1. ordered AlP0.5As0.5 (space group P3m1, no. 156), +2.4% (0001) biaxial strain: PET-MAD-S 1.6 (machine-learned potential) energy relative to the unstrained cell 13.26 meV/atom, mean in-plane stress, positive in tension 3.928 GPa
2. Ta2Mo2CN (space group I-4m2): DFT-r2SCAN density of states within about 0.2 eV of the Fermi level 0.431 states/eV per atom, shear modulus (Hill average) 155.2 GPa, Young's modulus (Hill average) 393.7 GPa, elastic constant C11 561.8 GPa, elastic constant C12 122.9 GPa, elastic constant C13 183.8 GPa
3. TiCoBi (space group F-43m): DFT (LDA) bulk modulus 148 GPa
4. W (space group Im-3m, no. 229), -3% biaxial strain in (001), no Poisson relaxation: DFT-PBE calculated band gap 0.00 eV; vs experiment: unstrained W (Im-3m): band gap 0 eV (a metal, no gap)
5. rutile-type OsO2: DFT-PBEsol formation energy -0.97 eV/atom; vs experiment: formation enthalpy -70.4 kcal/mol (298 K)
6. PtRu3 (space group P-6m2, no. 187): DFT-PBEsol density of states within about 0.2 eV of the Fermi level 0.832 states/eV per atom, mean Fermi velocity 5.002 10⁵ m/s, Drude plasma energy (mean over directions) 6.878 eV, Drude plasma energy (in the basal plane) 7.632 eV, Drude plasma energy (along c) 5.041 eV, resistivity times mean free path, ρλ (mean over directions) 6.232 10⁻¹⁶ Ω m²
7. ordered Cd0.5Zn0.5Te (space group P3m1, no. 156): PET-OMAD-S (machine-learned potential) elastic constant C44 15.22 GPa, Poisson's ratio (Hill average) 0.323, longitudinal speed of sound in a polycrystal 3.376 km/s, transverse speed of sound in a polycrystal 1.727 km/s, elastic Debye temperature 183.2 K
8. SrCd2Si2 (space group I4/mmm, no. 139): DFT (LDA) calculated band gap 0.00 eV
9. rock salt KBr: rSCAN volume 35.6 Å³/atom; vs experiment: volume 35.69 Å³/atom (diffraction)
10. CaMg2Sb2 (space group P-3m1, no. 164): DFT (LDA) volume 27.2 Å³/atom; vs experiment: volume 28.51 Å³/atom (diffraction)
11. TaMo2CN2 (space group P3m1, no. 156), in the TaNb2CN2 lattice: DFT-PBEsol resistivity from phonons at 300 K (in the basal plane) 30.89 μΩ cm, resistivity from phonons at 300 K (along c) 50.43 μΩ cm, electron-phonon coupling constant λ 0.521, electrons' mean free path at 300 K 5.101 nm
12. BN (space group P-6m2, no. 187): rev-vdW-DF2 shear modulus (Hill average) 95.18 GPa, Young's modulus (Hill average) 232.3 GPa, elastic constant C11 882.2 GPa, elastic constant C12 199.7 GPa, elastic constant C13 -0.49 GPa; vs experiment: BN (zincblende, F-43m): shear modulus 399 GPa (single crystal, Brillouin scattering); BN (α, P63/mmc): Young's modulus 33.73 GPa (ceramic, 298 K, hot-pressed, perpendicular to pressing direction)
13. RuB2 (space group Fddd, no. 70): PET-OMAD-S (machine-learned potential) bulk modulus 293 GPa; vs experiment: RuB2 (Pmmn): bulk modulus 281 GPa (X-ray diffraction under pressure)
14. rock salt MgSe: DFT-r2SCAN calculated band gap 2.45 eV; vs experiment: MgSe (zinc blende, F-43m): band gap 4.05 eV (300 K)
15. CuAu-ordered GaAlN2 (space group P-4m2): DFT-PBEsol hole mass (harmonic mean over directions) 0.511 m_e, shear modulus (Hill average) 111.4 GPa, Young's modulus (Hill average) 280.7 GPa, elastic constant C11 382.1 GPa, elastic constant C12 51.34 GPa
16. 3C-SiC (space group F-43m): DFT-PBEsol (remark: without LO-TO splitting) highest zone-center phonon frequency 789 cm-1; vs experiment: highest zone-centre phonon 797.5 cm⁻¹ (3C (zinc blende), 292 K, FTIR reflectance)
17. cristobalite-type BPO4 (space group I-4, no. 82), +1% (001) biaxial strain: DFT-PBEsol mean electron effective mass 0.58 m_e
18. B2 LuAu, -1.5% (001) biaxial strain: DFT-r2SCAN (remark: doubtful) energy relative to the unstrained cell 4.577 meV/atom
19. YNiSb (space group F-43m, no. 216), at 2 gigapascals: DFT-PBEsol (remark: without LO-TO splitting) highest zone-center phonon frequency 209 cm-1
20. KInS2 (space group R-3m, no. 166): HSE06@PBE calculated band gap 2.94 eV
21. NiSb (space group P63/mmc, no. 194), in the NiAs lattice: DFT-PBE net magnetic moment 0.00 μB/atom
22. AgAl3 (space group Pm-3m, no. 221): DFT-PBEsol (remark: doubtful) mean Fermi velocity 13.29 10⁵ m/s
23. cubic GaAs, -4.5% biaxial strain in (111), no Poisson relaxation: PET-OMat-S (machine-learned potential) energy relative to the unstrained cell 50.68 meV/atom, mean in-plane stress, positive in tension -8.419 GPa
24. TiSb2 (space group I4/mcm, no. 140): vdW-DF2 volume 25.0 Å³/atom; vs experiment: volume 21.51 Å³/atom (293 K, diffraction)